{"formula": "TiP2O7", "sg": "Fdd2", "xc": "r²SCAN+rVV10", "mass density [g/cm^3]": 2.92, "formation energy with respect to competing phases [meV/atom]": 99, "cohesive energy [eV atom⁻¹]": 5.82, "experimental value": "TiP2O7 (cubic, Pa-3): density = 3.106 g/cm³ (x-ray data)"}
{"formula": "BiInSe3", "sg": "R3m", "xc": "HSE06 hybrid DFT", "theoretical band gap [eV]": 1.2, "experimental value": "BiInSe3 (alloy, R-3m): band gap = 0.85 eV (film, optical)"}
{"formula": "trigonal In4 Li2 S2 Se4 Zn1", "sg": "P3̄m1", "xc": "HSE06 hybrid DFT", "theoretical band gap [eV]": 1.6}
{"formula": "monoclinic Ge1 Mg1 Rb2 Te4", "sg": "C2", "xc": "DD-r²SCANH with spin-orbit coupling", "theoretical band gap [eV]": 2.4}
{"formula": "monoclinic Hf3 Na2 O8", "sg": "P2₁/m", "xc": "r²SCAN0, of the electrons alone, at long wavelengths", "Δn": 0.150, "n": 1.640}
{"formula": "tetragonal Pa1 Sn4", "sg": "I4/m", "case": "(112) slab", "xc": "r2SCAN meta-GGA", "E_vac − E_F [eV]": 4.2}
{"formula": "trigonal I1 Si1 Y1", "sg": "P3̄m1", "xc": "r2SCAN meta-GGA", "V/N [Å^3/atom]": 29}
{"formula": "monoclinic Ca1 K1 S3 Si1", "sg": "C2/m", "xc": "HSE06 hybrid DFT", "V/N [Å^3/atom]": 26}
{"formula": "tetragonal Al3 Cu1 Sb2 Te2", "sg": "P4̄m2", "xc": "r2SCAN meta-GGA", "shear modulus [GPa]": 29, "elastic modulus [GPa]": 75}
{"formula": "monoclinic Cu1 Mg1 O4 Pt1", "sg": "P2/m", "xc": "r²SCAN+rVV10", "mass density [g/cm^3]": 7.91, "cohesive energy [eV atom⁻¹]": 4.47}
{"formula": "KGeSb", "sg": "R3m", "case": "temperature: 300, bands: hse06, carriers: electrons, doping: 19", "xc": "AMSET without the carriers' screening of phonons (r²SCAN's bands fitted to HSE06's, with spin-orbit coupling)", "AMSET electron drift mobility at T = 300 K [cm² V⁻¹ s⁻¹]": 309, "second-best-axis μ_n at 300 K computed with AMSET [cm² V⁻¹ s⁻¹]": 405, "ratio of POP to total scattering rate for electrons in the pristine crystal at T = 300 K [%]": 89, "inverse electron lifetime due to polar phonons in the impurity-free crystal at 300 K [per ps]": 18.4, "AMSET-calculated mobility at 300 K for an electron concentration of 10¹⁹ cm⁻³ [cm² V⁻¹ s⁻¹]": 190, "n-type electrical conductivity from AMSET at a carrier density of 10¹⁹ cm⁻³ and T = 300 K [S/cm]": 304}
{"formula": "orthorhombic Al9 Co3 La2", "sg": "Cmcm", "xc": "r2SCAN meta-GGA", "V/N [Å^3/atom]": 17}